First-principles data

| formula | space group | case | theory | result | measured |
|---|---|---|---|---|---|
| Ba2MgZn3Bi4 | C222 | wavelength: 633, thickness: 10 | r2SCAN+rVV10 | solar absorptivity of a planar surface 53 %; luminous transmittance in daylight (10 nm film) 19 %; spectral bandwidth of optical hyperbolicity 0.00 eV; variation of reflectance R with polarisation at 633 nm 12 points | - |
| o'-phosphoric anhydride | - | - | r2SCAN+rVV10 | calculated minimum direct band gap 6.19 eV | - |
| tetragonal Cu10 Ir7 W3 | P4/mmm | non-spin-polarized | DFT-PBE | formation enthalpy -0.06 eV/atom | - |
| orthorhombic K2 Ni3 Te4 | Fmmm | - | DFT-PBE | average volume per atom 28.9 Å^3/atom | - |
| rhombohedral C6 Sb2 Se5 Sr2 | R-3m | - | r2SCAN+rVV10 | average volume per atom 21.6 Å^3/atom | - |
| orthorhombic Al1 Er2 Si2 | Immm | - | DFT (r2SCAN) | average volume per atom 19.6 Å^3/atom | volume 19.56 Å³/atom (diffraction) |
| orthorhombic Ba1 Pb1 Ra1 | Pnma | - | r2SCAN+rVV10 | average volume per atom 46.1 Å^3/atom | - |
| rhombohedral lutetium oxide chloride | R-3m | - | r2SCAN+rVV10 | mass per unit volume 6.93 g/cm3; decomposition energy ΔEd (compound minus competing phases) -106 meV per atom; energy of cohesion 6.37 eV/atom | - |
| tetragonal Co2 Ga3 Mg1 Ni2 | P4/nmm | - | DFT (r2SCAN) | average volume per atom 12.2 Å^3/atom | - |
| monoclinic Cd1 O6 Sr2 U1 | P21/c | - | DFT (r2SCAN) | calculated minimum direct band gap 2.16 eV | - |
| B2 ZrRh | - | - | DFT-PBE | net magnetic moment μ 0.00 μB per atom | - |
| monoclinic Cl1 Cu1 Se1 Te1 | P21/c | - | r2SCAN+D4 | formation enthalpy -0.39 eV/atom | - |
| orthorhombic F5 K1 Ti1 | Ima2 | - | DFT (r2SCAN) | net magnetic moment μ 0.00 μB per atom | - |
| triclinic Mn1 Mo2 O8 | P-1 | - | r2SCAN+U | formation enthalpy -1.80 eV/atom | - |
| K9Rh2O9 | P1 | - | DFT (r2SCAN) | formation enthalpy -1.27 eV/atom | - |
| monoclinic Cl6 Co1 V1 | C2 | double counting: fixed, kelvin: 600 | PBEsol+DMFT at 600 K with a fixed double counting, paramagnetic | maximum persistent local moment μ_loc (one Cartesian component, paramagnetic DMFT) 2.6 μB; largest DMFT instantaneous local moment m_inst along the spin quantisation axis 2.68 μB | - |
| orthorhombic Ge1 Na2 P2 | Ibam | - | DFT (r2SCAN) | average volume per atom 23.1 Å^3/atom | - |
| cubic Ca1 Si1 Sr1 | F-43m | - | r2SCAN+rVV10 | average volume per atom 33.5 Å^3/atom | Ca1 Si1 Sr1 (Pnma): volume 30.63 Å³/atom (diffraction) |
| tetragonal Ba1 Mg1 S4 Si1 | P-42m | - | r2SCAN+rVV10 | average volume per atom 25.6 Å^3/atom | - |
| rhombohedral manganese metatitanate | R3c | - | r2SCAN+U | largest site-resolved magnetic moment 4.17 μB; net magnetization 0.00 T; min(E_non-FM) − EFM -21 meV per magnetic atom | ordered moment 3.9 μB (for Mn, 2 K, neutron diffraction) |
| orthorhombic Br1 Gd1 Te1 | Pmmn | - | r2SCAN+D3 | net magnetic moment μ 0.00 μB per atom | - |
| Rb2MnCl6 | Fm-3m | - | r2SCAN+U | largest site-resolved magnetic moment 3.18 μB; net magnetization 0.00 T; min(E_non-FM) − EFM -3 meV per magnetic atom | - |
| cubic Co1 H6 K4 | Im-3m | - | DFT (r2SCAN) | net magnetic moment μ 0.00 μB per atom | - |
| tetragonal Ag1 Cd2 In1 Se4 | I-4 | - | r2SCAN with spin-orbit coupling | r2SCAN VBM valley splitting 0.000 meV | - |